Cu2In3Sn in Fmm2 | r²SCAN | ratio of the two largest principal plasma energies (smaller/larger): 0.97 | flat-surface absorptance averaged over the solar spectrum: 18 % | light transmittance τv of a layer of thickness 10 nm under daylight illumination: 12 % | plasmonic quality factor −ε1/ε2 at 633 nm: 0.91 | reflectance at 633 nm: 78 % | reflectivity difference ΔR between polarisations at λ = 633 nm: 2 points
Be2PH in Cmcm, element: P | r²SCAN-L | mean ³¹P NMR shielding constant: 840 ppm | spread of ³¹P isotropic shieldings across sites: 0 ppm
Na4SnO4 in P-1, (011) surface | r²SCAN | E_vac − E_VBM: 4.8 eV
ScAu2Sn in Fm-3m | Meep, on r²SCAN | contrast of the reticle's dense line/space pattern: 93.3 % | two-pitch best-focus delta of the mask: 8.6 nm
VSi2 in F222, spin-orbit: if heavy | linear response in r²SCAN | dimensionless e-ph coupling constant: 0.33
GaGeAs in P3m1 | HSE06 | computed VBM–CBM gap: 0.9 eV
InCTe in P-6m2 | HSE06 | computed VBM–CBM gap: 0.1 eV
AgMnSe2 in R3m | r²SCAN | formation enthalpy: -0.5 eV atom⁻¹
Y3AgCuAuTe6 in P3m1 | perturbation theory (r²SCAN) | electronic dielectric constant supplied to AMSET: 9.9
K2Ti2O5 in C2/m, gap: HSE06, wavelength: 589, thickness: 500 | an independent-particle absorption spectrum (r²SCAN, shifted to HSE06's gap) | computed absorption onset relative to the band gap: 0.05 eV | n(589 nm): 1.86 | Δn(589 nm): 0.139
Mg8CuAg7Sb8 in C2 | r²SCAN+rVV10 | formation enthalpy: -0.3 eV atom⁻¹
Pd6Au2O9 in P-1 | r²SCAN | formation enthalpy: -0.4 eV atom⁻¹
ordered Sn0.5Ge0.5Te in Fd-3m | HSE06 with spin-orbit coupling | minimum direct gap minus fundamental gap from HSE06 with spin-orbit coupling: 0.00 eV | Eg(HSE06) − Eg(HSE06+SOC): 0.24 eV
GeOF2 in C2/c | HSE06 (remark: with a line 87% as strong at 142 cm⁻¹) | wavenumber of the most intense infrared band calculated with HSE06: 972 cm^-1
vacancy-ordered double perovskite Cs2TeCl6 | r²SCAN+rVV10 | compression modulus: 15 GPa
La6RhO12(0001) in R-3 | r²SCAN | γ_surf: 0.7 J/m^2
PbTi3O7 in Cm | HSE06 | computed smallest direct band-gap energy Eg,dir: 3.70 eV | bandgap calculated with spin–orbit coupling (SOC): 3.29 eV | theoretical density: 6.04 g/cm³ | decomposition energy ΔEd (compound minus competing phases): 78 meV atom⁻¹; vs lab value: PbTi3O7 (monoclinic, P21/m): density = 5790 kg/m³, or 5.79 g/cm³
Rb3ReO5 in P-1 | r²SCAN | theoretical density: 4.51 g/cm³ | decomposition energy ΔEd (compound minus competing phases): 35 meV atom⁻¹ | energy of cohesion: 4.60 eV atom⁻¹
CaCeY2N4 in C2/m, temperature: 300 | Boltzmann equation in PET-OMat, on a structure that the potential relaxed and DFT didn't | wave-like tunneling fraction of κL at 300 K from the Boltzmann transport equation with a machine learning potential: 5.63 % | MLIP-BTE ratio of four-phonon to total scattering for heat-conducting modes at T = 300 K: 5.1 % | thermal-conductivity-weighted median phonon mean free path at 300 K from the BTE with a machine-learning interatomic potential: 33.2 nm | a-axis lattice thermal conductivity at 300 K (BTE, machine-learned potential): 6.40 W/(m K) | b-axis lattice thermal conductivity at 300 K (machine-learned interatomic potential, phonon BTE): 8.46 W/(m K) | lattice thermal conductivity along the c axis at 300 K (BTE, MLIP): 5.90 W/(m K)
MgBeS2 in Pca21 | r²SCAN | formation enthalpy: -1.4 eV atom⁻¹
ordered Ba0.5Ca0.5Tl3(113) in P4/mmm | r²SCAN | workfunction: 3.1 eV
RbMn4O8 in Cm | r²SCANh | magnetic moment per atom: 0.1 Bohr magnetons per atom
NaSc5Ni4Bi4Te2 in P3m1 | r²SCAN | formation enthalpy: -0.9 eV atom⁻¹
MoN2H2 in P63/mmc | MPB, on r²SCAN+rVV10 with the gap of HSE06 | minimum pitch between two waveguides at 1550 nm: 1088 nm
ZnBi2 in P41212 | HSE06 (remark: without spin-orbit coupling) | computed VBM–CBM gap: 0.5 eV
ZrTe2S in P21/m | r²SCAN+D4 | reflectivity difference ΔR between polarisations at λ = 633 nm: 20 points
PbHfO3 in R3c | r²SCAN | average volume per atom: 14 Å^3/atom; vs lab value: PbHfO3 (Pbam): volume = 14.10 Å³/atom (100 K, diffraction)
YIn4O6 in I4/mmm, spin-orbit: if heavy | r²SCAN | logarithmic moment ω_log of the Eliashberg spectral function at the r2SCAN level, after any spin-orbit correction: 22.3 meV | London magnetic penetration depth of the defect-free crystal (r2SCAN plus any SOC correction): 96 nm | r2SCAN superconducting coherence length in the clean limit, including any spin-orbit correction: 2452 nm | λ⟨ω²⟩ (r2SCAN, with any SOC correction): 335 meV²
Rh2Pt in Immm | r²SCAN, from the Fermi surface | mean plasma energy ħω_p: 8.54 eV
Y5SbTe4 in I4/mmm | r²SCAN | average volume per atom: 29 Å^3/atom
MgMo2O7 in P21/c | r²SCAN+U | modulus of elasticity in shear: 18 GPa | tensile modulus: 45 GPa
Ba2Zn5O7 in Cmc21 | r²SCAN, of the electrons alone, at long wavelengths | birefringence Δn: 0.072 | refractive index (RI): 2.054